NiAsSe (P213), (001) surface, 11.8 Å film
functional: DFT (r2SCAN)
work function: 4.99 eV

A15 Ta3Sb
functional: DFT (PBEsol)
calculated band gap: 0.00 eV
experiment: band gap = 0 eV (A15, a metal, no gap)

WMoSe4 (P-6m2), N substituting for Se (next to 3 Mo), 1 in 16
functional: DFT (PBE)
remark: doubtful: the moment doesn't fit the electron count, so bands are partly filled on this k-mesh
net spin moment of the cell: 0.561 μB
largest spin moment on one atom: 0.135 μB

wurtzite indium(III) nitride(10-10) surface (P63mc), 15.5 Å thin film
functional: PBE+D3
calculated smallest direct gap: 0.155 eV
experiment: bulk InN (P63mc): band gap = 0.7 eV (photoluminescence)

GaAlAs2 (P2/m), Si substituting for As (next to 1 Al, 1 As and 2 Ga), 1 in 16
functional: DFT (PBE)
calculated gap between filled and empty levels: 0.000 eV

lead dibromide(1 0 0) surface (P42/mnm), 17.6 Å thin film
functional: revTPSS
calculated band gap: 2.76 eV
experiment: bulk PbBr2 (Pnma): optical gap = 3.93 eV (8 K, two-photon excitation spectroscopy)

ordered In0.4Ga0.2Al0.4P (Cm), Pb replacing In (Pb_{In}) (site 2 of 2), 1/6 substitution
functional: DFT (PBE)
remark: doubtful: the moment doesn't fit the electron count, so bands are partly filled on this k-mesh
net spin moment of the cell: 0.775 μB
largest spin moment on one atom: 0.084 μB

cubic GaMn3(1 1 0) surface (Fm-3m), 6.0 Å thin film
functional: PET-OMat-S (machine-learned potential)
remark: not the ground state
surface energy: 1.74 J/m2

VTa2C3 (P-3m1), neutral vacancy on the C sublattice (v_{C}) (next to 3 Ta and 3 V), 24-atom supercell
functional: DFT (PBE)
density of states within about 0.4 eV of the Fermi level: 0.419 states/eV per atom

Sc2Ge2S5 (P-3m1), 2D sheet, 1L nanosheet
functional: r2SCAN+rVV10
mean distance to the nearest neighbour: 2.589 Å
height between the outermost atoms: 12.09 Å
lattice constant a: 3.760 Å

titania(B), (0 0 1) slab, 6.3 Å thin film
functional: PET-OMat-S (machine-learned potential)
surface energy: 0.38 J/m2
experiment: TiO2 (rutile, P42/mnm): mean surface energy = 2.2 J/m² (calorimetry)

ZnCd2Cl6 (C2/m)
functional: HSE06@PBE
calculated smallest direct gap: 5.051 eV

SiGe (P63mc), (10-10) surface, 10.2 Å film, hydrogen-capped
functional: DFT (PBE)
ionization energy: 4.38 eV

ordered SnSe0.5Te0.5(11-20) surface (R-3m), 10.8 Å thin film
functional: DFT (PBEsol)
mean distance to the nearest neighbour: 2.900 Å
distance between the film's outermost nuclei: 8.657 Å
shortest distance between two atoms: 2.816 Å

wurtzite cadmium(II) sulfide (P63mc), Br replacing S (Br_{S}), doped with 25% bromine
functional: PBEsol+D3(BJ)
remark: doubtful
net spin moment of the cell: 0.000 μB
largest spin moment on one atom: 0.000 μB

tetragonal cesium superoxide
functional: DFT (LDA)
remark: doubtful
density of states within about 0.4 eV of the Fermi level: 1.318 states/eV per atom